Calculated properties

[DFT-r2SCAN] intermetallic Pt4Cu3 (I4/mmm, tetragonal): density of states within about 0.2 eV of the Fermi energy = 0.967 states/eV per atom, Hill shear modulus = 70.41 GPa, E_VRH = 190.9 GPa, second-order elastic constant C11 = 353.1 GPa, second-order elastic constant C12 = 149.5 GPa, second-order elastic constant C13 = 191.3 GPa
[mBEEF] molybdenum sulfide (Mo2S3) (P21/m, monoclinic), under uniaxial strain of +1.5% in the [010] direction, other dimensions fixed: calculated band gap = 0.00 eV
[HSE06+D3] C9H9NO2 (P-1, triclinic), (001) in-plane biaxial strain of +2.4%, no out-of-plane cell relaxation: calculated lowest direct bandgap = 4.170 eV, total energy per atom referenced to zero strain = 0.336 meV per atom, mean in-plane stress (negative in compression) = 0.613 GPa
[DFT-r2SCAN] intermetallic HfTa2Fe3 (P4/mmm, tetragonal), lattice parameters set to NbTa2Fe3 values: mean nearest-neighbour distance = 2.632 Å, mean distance between the hafnium site and the 8 closest atoms = 2.718 Å
[MACE-MPA-0 (machine-learned potential)] Ba2Ca2As2O (I4/mmm, tetragonal): E_form = -1.75 eV/atom
[DFT (LDA)] Zn3N2 (R-3c): density of states within about 0.2 eV of the Fermi energy = 0.045 states/eV per atom
[DFT (LDA)] uranium nitride (U2N3) (P-3m1, trigonal): density of states within about 0.2 eV of the Fermi energy = 1.348 states/eV per atom, spin polarization ratio near the Fermi energy = 43.06 %, largest on-site spin moment = 0.942 Bohr magnetons
[PBEsol0] S (C2/c, monoclinic): calculated lowest direct bandgap = 4.096 eV
[r²SCAN+D3(BJ)] C14H14Cl2CdN2O (P-1, triclinic): volume = 10.9 Å³/atom [measured: volume 11.64 Å³/atom (293 K, diffraction)]
[DFT-PBEsol] 1T-TaS2 (P-3m1, trigonal), under uniaxial strain of -0.75% in the [11-20] direction: calculated band gap = 0.00 eV
[PET-OMAD-S+D3(BJ) (machine-learned potential)] Sb4Se3 (R-3m, rhombohedral): volume = 25.8 Å³/atom
[rVV10] hexachlorobenzene (C6Cl6), +1% equibiaxial strain in (100) (remark: doubtful): hole effective mass (harmonic mean over directions) = 2.937 m_0
[DFT-PBEsol] intermetallic Pd8Ag (I4/mmm, tetragonal): volume = 14.7 Å³/atom
[DD-r²SCANH] spinel Ni2GeO4, under 5 GPa: largest on-site spin moment = 1.712 Bohr magnetons, median optical excitation energy = 10.50 eV [measured: Ni2GeO4 (spinel, Fd-3m) at ambient pressure: ordered moment 2.2 μB (for Ni, neutron diffraction)]
[DFT-r2SCAN] intermetallic Au9InSn2 (P-6m2, hexagonal), +1.5% equibiaxial strain in (0001): lattice parameter along the a axis = 3.646 Å, lattice parameter c = 21.91 Å, mass per unit volume = 13.99 g/cm3, mean nearest-neighbour distance = 2.781 Å, shortest Sn–X distance (X in the first shell) = 2.801 Å, longest Sn bond length in the first coordination shell = 2.805 Å
[DFT (LDA)] intermetallic Al4MnCu (P4/mmm, tetragonal), lattice parameters set to Ti4MnCu values: net spin moment = 0.25 Bohr magnetons per atom
[DFT-PBEsol] KNaPH (P3m1), -1.5% uniaxial strain along [11-20]: hole effective mass (harmonic mean over directions) = 1.019 m_0, total energy per atom referenced to zero strain = 0.760 meV per atom, σ (uniaxial, tension positive) = -0.598 GPa
[DFT (LDA)] WOCl2 (C2/m, monoclinic): density of states within about 0.4 eV of the Fermi energy = 0.258 states/eV per atom
[r²SCAN+rVV10] PbSrPBr (R3m): calculated band gap = 1.69 eV
[HSE03] In5AlP3Sb3 (Amm2, orthorhombic), lattice parameters set to In5AlAs3Sb3 values: calculated band gap = 0.00 eV
[r²SCAN+D3(BJ)] GeI3 (R-3, rhombohedral): hole effective mass (harmonic mean over directions) = 1.250 m_0
[DFT-HSE06] fergusonite LuNbO4 (C2/c, monoclinic), +1.5% equibiaxial strain in (001): strong-absorption onset (α = 10 μm⁻¹) = 5.789 eV, reflectivity at 589 nm = 13.45 %, refractive index n (λ = 589 nm) = 2.158, imaginary part of the refractive index at 589 nm = 0.000, refractive index n (λ = 193 nm) = 3.082, imaginary part of the refractive index at 193 nm = 0.890
[DFT-HSE06] intermetallic WAl5 (R32, rhombohedral), -1% equibiaxial strain in (10-10): density of states within about 0.2 eV of the Fermi energy = 0.250 states/eV per atom, total energy per atom referenced to zero strain = 2.878 meV per atom, mean in-plane stress (negative in compression) = -3.017 GPa
[DFT-PBEsol] Al3BAs3Sb (Amm2): calculated band gap = 0.69 eV